Calculated properties

DFT-PBEsol gives CsCdInBr2Cl4 in C2 an elastic Debye temperature of 124.5 K.

DFT-PBEsol gives rhombohedral BaCu₂Al in R3̄m (+2.25% [0001] uniaxial strain, lateral dimensions fixed) a density of states within about 0.2 eV of the Fermi level of 0.513 states/eV per atom, a mean Fermi velocity of 5.714 10⁵ m/s, an energy relative to the unstrained cell of 2.543 meV/atom and a uniaxial stress, positive in tension of 1.715 GPa.

MEAM (force field) gives L10 CoPt in P4/mmm (-1.2% uniaxial strain along [110]) an energy relative to the unstrained cell of 0.876 meV/atom and a uniaxial stress, positive in tension of -1.717 GPa.

DFT-HSE06 gives monoclinic AgSn₂P₃ in Cc a calculated smallest direct gap of 0.362 eV.

r2SCAN-L predicts that tetragonal WAl in P4/nmm has a density of states within about 0.2 eV of the Fermi level of 0.452 states/eV per atom and a mean Fermi velocity of 4.433 10⁵ m/s.

TM predicts that cubic Cu₂AlSi in Fm3̄m (remark: doubtful) has a density of states within about 0.2 eV of the Fermi level of 0.483 states/eV per atom and a mean Fermi velocity of 8.795 10⁵ m/s.

DFT-r2SCAN predicts that tetragonal Ta₂Pt₃ in I4/mmm (remark: without LO-TO splitting) has a top optical phonon of 180 cm-1.

EV93 gives monoclinic BaAsBS₄ in C2/m a mean electron mass of 0.82 m_e.

DFT-HSE06 predicts that hexagonal rubidium cadmium chloride (RbCdCl₃) in P6₃/mmc has a volume of 30.2 Å³/atom. In experiments on RbCdCl3 (Pnma), the volume is 26.90 Å³/atom (diffraction).

DFT-r2SCAN predicts that Cu2SnSSe2 in Cmc21 has a lattice constant a of 11.88 Å, a lattice constant b of 6.839 Å, a lattice constant c of 6.547 Å, a density of 5.442 g/cm³, a mean distance to the nearest neighbour of 2.362 Å and a mean distance from Se to its 4 nearest neighbours of 2.452 Å.

DFT-r2SCAN gives cubic LiYRhP in F4̄3m a density of 6.148 g/cm³, a mean distance to the nearest neighbour of 2.721 Å, a lattice constant a of 6.284 Å and a mean distance from the P site to its 8 nearest neighbours of 2.721 Å.

HISS gives NiCuSb2 in P-3m1 a calculated band gap of 0.00 eV.

r2SCAN+SOC predicts that AgHg2InS4 in I-42m (+1% uniaxial strain along [001]) has a volume of 25.2 Å³/atom.

HISS+SOC gives trigonal nickel diselenide (NiSe₂) in P3̄m1 (+1.2% (0001) biaxial strain) a density of states within about 0.2 eV of the Fermi level of 0.344 states/eV per atom and a mean Fermi velocity of 5.127 10⁵ m/s.

DFT-r2SCAN predicts that rhombohedral Mo₂AuC in R3m has a resistivity times mean free path, ρλ (in the basal plane) of 8.897 10⁻¹⁶ Ω m² and a resistivity times mean free path, ρλ (along c) of 13.09 10⁻¹⁶ Ω m².

SCAN predicts that AlB2-type HfB2 in P6/mmm has a volume of 9.7 Å³/atom. In experiments on HfB2 (P6/mmm), the volume is 9.90 Å³/atom (diffraction).

DFT-r2SCAN predicts that orthorhombic chromium monoboride (CrB) in Pnma (remark: without LO-TO splitting) has a top optical phonon of 829 cm-1.

DFT-HSE06 predicts that B3N2P in I-4m2 (at 10 GPa) has a calculated smallest direct gap of 2.652 eV.

DFT-PBEsol predicts that tetragonal Ag₄Cu₃AuSb₄ in I4̄2m has a longitudinal speed of sound in a polycrystal of 3.552 km/s, a transverse speed of sound in a polycrystal of 1.398 km/s and an elastic Debye temperature of 177.3 K.

rVV10 predicts that trigonal HfZr₄Se₁₀ in P3̄m1 (+1% strain applied along the [112̄0] axis) has a volume of 26.1 Å³/atom.

DFT-r2SCAN predicts that rhombohedral Rb₂TaNbO₆ in R3m has a volume of 13.5 Å³/atom.

MACE-MPA-0 (machine-learned potential) predicts that tetragonal Mg₂PbGeSb₄ in I4̄ has a shear modulus (Hill average) of 8.74 GPa, a Young's modulus (Hill average) of 24.49 GPa, an elastic constant C11 of 50.18 GPa, an elastic constant C12 of 37.50 GPa, an elastic constant C13 of 36.28 GPa and an elastic constant C33 of 48.50 GPa.

DFT-HSE06 predicts that SnSiGe2 in Pmm2 (-1.6% uniaxial strain along [100]) has a volume of 24.7 Å³/atom.

DFT-r2SCAN predicts that MoPt2-type VPt₂ (+1% (001) biaxial strain) has a density of states within about 0.2 eV of the Fermi level of 0.676 states/eV per atom, a mean Fermi velocity of 4.747 10⁵ m/s, an energy relative to the unstrained cell of 4.277 meV/atom and a mean in-plane stress, positive in tension of 4.599 GPa.